With revTPSS, we obtain for SrGa2S4 in Fddd a lattice parameter a of 12.250 angstrom, a unit-cell parameter b of 20.536 angstrom and a unit-cell parameter c of 21.036 angstrom. Measurements on it find a = 12.222, b = 20.501, c = 20.843 Å (orthorhombic layered, single crystal, 293 K, Fddd setting, single-crystal XRD, on the paper's own axes).

Calculations on rubidium tetrachloroaurate in No. 15 with revPBE+D3 yield a lattice parameter a of 12.394 angstrom, a unit-cell parameter b of 5.792 angstrom, a unit-cell parameter c of 10.051 angstrom and an interaxial angle β of 101.45 °. Experimentally, it has b = 5.902 Å (crystal structure determination, on the paper's own axes).

Calculations on Ag5SbS4 in No. 36 with B3LYP (remark: it relaxed far from the starting structure) yield a lattice parameter a of 7.654 angstrom, a unit-cell parameter b of 13.285 angstrom and a unit-cell parameter c of 10.149 angstrom. Experiment gives Ag5SbS4 (Cmc21) a = 7.873, b = 12.467, c = 8.583 Å (diffraction, on the paper's own axes).

Calculations on α-MgH2 in P42/mnm with r²SCAN+rVV10 yield a lattice parameter a of 4.473 angstrom and a unit-cell parameter c of 2.995 angstrom. When it is measured, a = 4.517, c = 3.02 Å (tetragonal).

With r²SCANh, we obtain for gadolinium nitride in No. 225 a spin magnetic moment of Gd of 6.95 μ_B. In experiments on GdN (Fm-3m), the ordered moment is 7 μB (film, 79.4 nm, for Gd, SQUID saturation magnetisation).

Calculations on B32 LiIn with optB88-vdW yield a cell volume per atom of 20.3 A^3/atom. Measurements on it find a volume of 19.53 Å³/atom (diffraction).

With revPBE+D3, we obtain for calcium hexaboride in No. 221 a cell volume per atom of 9.9 A^3/atom. Experiment gives it a volume of 10.17 Å³/atom (diffraction).

With PBE0, we obtain for K3Ta2AsS11 in Cc (on the r2SCAN structure) a calculated band gap E_g of 3.49 eV. When K3Ta2AsS11 (Cc) is measured, the optical gap is 2.21 eV (powder, electronic absorption spectroscopy).